First-principles data

At the MACE-MPA-0 (machine-learned potential) level, B3 AlSb shows a V/N of 29.9 Å3/atom. Experimentally, it has a volume of 28.86 Å³/atom (diffraction). At the PET-MAD-S 1.6 (machine-learned potential) level, zircon-type VYO4 shows a V/N of 13.3 Å3/atom. Measurements on VYO4 (I41/amd) find a volume of 13.28 Å³/atom (diffraction).